monoclinic CdSiO3 (C2/m, #12) was studied in GGA-PBEsol, where its density ρ equals 5.814 g/cm³, its mean nearest-neighbour distance equals 1.820 Å, its cell parameter a equals 11.38 Å, its b equals 2.849 Å, its cell length c equals 6.932 Å and its conventional-cell β equals 106.8 degrees. When CdSiO3 (orthorhombic) is measured, the density is 4.93 g/cm³ (298 K). TiCr3O6 (R3) was studied in PET-OMat-S (machine-learned potential), where its arithmetic mean of the Voigt and Reuss shear moduli equals 89.09 GPa, its modulus of elasticity (Hill average) equals 226.6 GPa, its elastic stiffness coefficient c11 equals 290.4 GPa, its elastic stiffness coefficient c12 equals 116.8 GPa, its elastic stiffness coefficient c13 equals 109.5 GPa and its elastic stiffness coefficient c33 equals 243.5 GPa. orthorhombic CuZnInSb2 (Pmmm, #47) (at 6 GPa) was studied in PET-OMat-S (machine-learned potential), where its mean atomic volume equals 22 Å^3/atom. WNb3S7Se (P3m1) (+1% biaxial strain in the (0001) plane, other dimensions held) was studied in PBE+D3(BJ), where its elastic strain energy equals 2.434 meV/atom and its average in-plane normal stress (+ tensile, − compressive) equals 2.363 GPa. Within r²SCAN, orthorhombic Ag6AlBi (Pmm2, #25) (+1.5% [010] uniaxial strain) is found to have an electronic density of states near the Fermi level (within about 0.2 eV) of 0.272 states/eV per atom. SnSiO4 (I-4) was studied in HSE06@PBE, where its calculated smallest valence-to-conduction band gap at the same k-point equals 5.356 eV. trigonal InGaP2 (P3m1, #156) (-3% [1-100] uniaxial strain) was studied in GGA-PBE, where its average transverse strain equals 0.754 %. tetragonal Pb2SSe (P4/nmm, #129) (initialized in the P4/nmm phase) was studied in rev-vdW-DF2, where its mean atomic volume equals 28 Å^3/atom. W (Im-3m) was studied in GGA-PBEsol, where its bulk modulus equals 335 GPa. In the lab, it shows a bulk modulus of 311 GPa (bcc). rhombohedral Cd2SnSiO6 (R3, #146) (-2.4% (10-10) biaxial strain) was studied in AM05, where its CBM effective mass equals 0.22 m0. trigonal InGaAlN3 (P3m1, #156) (+0.75% (0001) biaxial strain) was studied in GGA-PBEsol, where its cell parameter a equals 3.290 Å, its cell length c equals 16.02 Å, its density ρ equals 5.607 g/cm³, its mean nearest-neighbour distance equals 1.951 Å, its shortest Ga–neighbor distance in the first coordination shell equals 1.926 Å and its d_max from Ga to its first coordination shell equals 1.997 Å. Within GGA-PBE, tetragonal Ba2PbSn3O9 (P4/mmm, #123) (+2% [100] uniaxial strain) (remark: doubtful) is found to have a harmonic mean of the directional hole effective masses of 1.158 m0. Within r²SCAN, Ba3TaTi2O9 (P4/mmm) is found to have an electronic density of states near the Fermi level (within about 0.4 eV) of 0.165 states/eV per atom and a largest on-site spin moment of 0.383 Bohr magnetons. Within PET-OMat-S (machine-learned potential), orthorhombic HfZr2CN2 (Imm2, #44) (+3.6% shear deformation between [001] and [100]) is found to have an elastic strain energy of 9.121 meV/atom and a shearing stress of 6.649 GPa. tetragonal RuRh4Al5 (P4/m, #83) was studied in GGA-PBE, where its electronic density of states near the Fermi level (within about 0.2 eV) equals 0.158 states/eV per atom. monoclinic W2Se3S (Cm, #8) (+1.6% (001) biaxial strain) was studied in GFN1-xTB (tight binding), where its mean atomic volume equals 19 Å^3/atom. Within GGA-PBEsol, a two-dimensional structure of MnCl2 (remark: not the ground state) is found to have an ionization energy of 6.1 eV. trigonal YMn2Sb2 (P-3m1, #164) was studied in GGA-PBEsol, where its mean atomic volume equals 23 Å^3/atom. tetragonal ZrO2 (+1.2% (001) biaxial strain) was studied in GGA-PBEsol, where its mean atomic volume equals 11 Å^3/atom. Measurements on unstrained ZrO2 (P42/nmc) find a volume of 11.13 Å³/atom (diffraction). trigonal Ga3AlSb2As2 (P3m1, #156) was studied in GGA-PBEsol, where its mean atomic volume equals 26 Å^3/atom. monoclinic MnFe2Ni3 (P2/m, #10) was studied in MEAM (force field), where its lowest q = 0 optical phonon frequency ν_opt (minus sign if imaginary) equals 59.93 cm⁻¹. InVS2Se2 (Cm) was studied in PBE+D3(BJ), where its shortest S–neighbor distance in the first coordination shell equals 2.331 Å and its d_max from S to its first coordination shell equals 2.696 Å. A two-dimensional structure of GeS (uniaxially strained in-plane by -1.2%, normal to a shortest lattice vector) was studied in PET-OMAD-S (machine-learned potential), where its lowest q = 0 optical phonon frequency ν_opt (minus sign if imaginary) equals 85.82 cm⁻¹. orthorhombic InGaAsSb (Pmm2, #25) was studied in DFT-LDA, where its ΔH_f equals -0.2 eV per atom. GeC (R-3m) (at 6 GPa) was studied in GFN1-xTB (tight binding) (remark: doubtful: it relaxed to a cell whose proportions differ from the given one's by over 8%), where its mean atomic volume equals 15 Å^3/atom. Within GGA-PBE, hexagonal TaW2Mo2C5 (P-6m2, #187) is found to have an electronic density of states near the Fermi level (within about 0.4 eV) of 0.302 states/eV per atom. Within GGA-PBE, eta2-AlCu (+2.4% (100) biaxial strain) is found to have an electronic density of states near the Fermi level (within about 0.2 eV) of 0.224 states/eV per atom and an average in-plane normal stress (+ tensile, − compressive) of 4.848 GPa. Within PET-OMAD-S (machine-learned potential), Y6InAlN8 (C2/m) (-0.75% uniaxial strain along [100]) is found to have an elastic strain energy of 0.650 meV/atom and a σ (uniaxial, tension positive) of -2.091 GPa. tetragonal CaMnSn (P4/nmm, #129) was studied in LAK (remark: not the ground state), where its electronic density of states near the Fermi level (within about 0.2 eV) equals 0.562 states/eV per atom, its spin polarization P close to the Fermi level equals -39.48 % and its largest on-site spin moment equals 3.969 Bohr magnetons. RuMoCN (P3m1) was studied in MS2, where its electronic density of states near the Fermi level (within about 0.2 eV) equals 0.513 states/eV per atom. NaScMn4As4 (C2/m) (+1% biaxial strain in the (010) plane) was studied in MACE-MPA-0 (machine-learned potential), where its elastic strain energy equals 0.910 meV/atom and its average in-plane normal stress (+ tensile, − compressive) equals 0.854 GPa. Within GFN1-xTB (tight binding), rhombohedral WTi3C4 (R-3m, #166) (-2% (0001) biaxial strain) is found to have an elastic strain energy of 12.58 meV/atom and an average in-plane normal stress (+ tensile, − compressive) of -10.77 GPa.